Computed values

crystal; space group; case; method; remark; result; experimental value
Ti3Co3GeSi2; P-62m; at 12 GPa; r2SCAN; -; calculated band-gap energy 0.00 eV; -
MoSe2 (molybdenum(IV) selenide); -; two-dimensional (2D) nanosheet, biaxial strain ε∥ = +2%; MACE-MPA-0+D3(BJ) (machine-learned potential); -; lowest Γ-point phonon frequency excluding acoustic modes (imaginary reported as negative) 148.8 cm⁻¹; -
WTiSi2; Pmc2_1; -; r2SCAN; -; DOS near EF (about ±0.2 eV) 0.659 states/eV per atom; -
alpha-MgH2; P42/mnm; -; PBE; -; "lowest Γ-point phonon frequency excluding acoustic modes (imaginary reported as negative) 183.9 cm⁻¹; one-third of the trace of the high-frequency dielectric tensor 3.923; n∞ (orientational average) 1.981; birefringence Δn (ne − no) 0.010"; refractive index 1.96 (alpha, rutile type, at 589.3 nm, along c, optical measurement)
Zr2Ti3N5; R-3m; (0001) in-plane biaxial strain of -0.5%; PBE; -; out-of-plane strain ε⊥ for the (0001) orientation 0.400 %; -
Ni2AlAs; Pmn21; -0.8% biaxial strain in the (001) plane; PBE; -; volume 13.5 Å³ per atom; -
C49 titanium disilicide; -; (001) in-plane biaxial strain of -0.75%; PBEsol; -; "energy relative to the unstrained structure 1.498 meV atom⁻¹; average of the two in-plane principal stresses (tension taken as positive) -2.076 GPa"; -
Sc5VN6; P-3m1; -; LDA; -; DOS near EF (about ±0.4 eV) 0.199 states/eV per atom; -
Ba2RuTaO6; Fm-3m; -; PBEsol; -; compression modulus 187 GPa; -
Ti4Si3Ge; Pmmm; (010) in-plane biaxial strain of -1%; PET-OMat-S (machine-learned potential); -; volume 15.0 Å³ per atom; -
Ba2BiTaO6; Pmm2; -; r2SCAN; without LO-TO splitting; highest phonon wavenumber at q = 0 (without LO–TO splitting) 786 cm⁻¹; -
SnPtS4; P3m1; -; PET-OMat-S+D3(BJ) (machine-learned potential); -; formation energy -0.50 eV/atom; -
MnPtNi2; Pmmm; -; PBE; -; magnetization M 1.22 Bohr magnetons per atom; -
anti-Ruddlesden-Popper Sr4Sb2O; -; -; PBEsol; -; formation energy -1.62 eV/atom; -
hausmannite (trimanganese tetroxide); -; -; PBE; not the ground state; maximum atom-resolved spin moment 4.345 μ_B; ordered moment 4.2 μB (give or take 0.1, for Mn²⁺ on the tetrahedral site, the largest, at 10 K, by neutron diffraction, on a powder of the natural mineral)
Y2ScInN4; R3m; -; PBE; -; volume 13.5 Å³ per atom; -
ThNi2; Fd-3m; -; r2SCAN; -; lowest Γ-point phonon frequency excluding acoustic modes (imaginary reported as negative) 88.66 cm⁻¹; -
Cd5MnSe2Te4; Cm; -; revTPSS; doubtful: it includes the strain energy of another functional's geometry; formation energy -0.38 eV/atom; -
tavorite-type VPO4F; -; -; PBE+U; -; "a 7.224 Å; b 7.403 Å; c 7.294 Å; lattice angle β of the conventional cell 117.7 deg"; -
BaMgIrO4; I4mm; -; PBEsol; -; volume 13.1 Å³ per atom; -
CaIn2SbP; P6_3mc; -; SevenNet-0 (machine-learned potential); -; compression modulus 39 GPa; -
HfZr3S8; P-4m2; -; PBE; -; electron band mass 0.20 m_e; -
GeTiN2; R-3m; -; PW91; doubtful; DOS near EF (about ±0.2 eV) 0.136 states/eV per atom; -
Sc2GaPAs2; P-6m2; -; PBEsol; -; DOS near EF (about ±0.2 eV) 0.337 states/eV per atom; -
rock-salt ZnTe; Fm-3m; -; WC; -; "DOS near EF (about ±0.2 eV) 0.446 states/eV per atom; mean magnitude of the group velocity on the Fermi surface 6.497 10⁵ m/s"; -
HfTiSi4; Amm2; uniaxial strain ∥ [001]: -0.5%; PBE; -; "a 3.624 Å; b 3.623 Å; c 14.09 Å; density 6.081 g/cm³; mean NN distance 2.543 Å; shortest Hf nearest-neighbour distance 2.685 Å"; -
K2PtC2; P-3m1; [11-20]–[1-100] shear strain: +3.6%; SCAN; doubtful; harmonic average of the effective mass of holes over crystal directions 0.415 m_e; -
YPd3Ge; P4mm; -; PBE; -; "c33 159.9 GPa; c44 31.27 GPa"; -
TaNbP2; Pc; -1.5% biaxial strain in the (001) plane; PBEsol; -; "energy relative to the unstrained structure 9.326 meV atom⁻¹; average of the two in-plane principal stresses (tension taken as positive) -6.429 GPa"; -
WSnTe4; -; sheet; PBEsol; -; DOS near EF (about ±0.2 eV) 0.604 states/eV per atom; -
V6CoNi; Pm-3; uniaxial strain ∥ [001]: +2%; PBEsol; -; volume 12.3 Å³ per atom; -
LiBaP; P-6m2; on the lattice of LiBaAs; PBE0; -; calculated band-gap energy 2.04 eV; -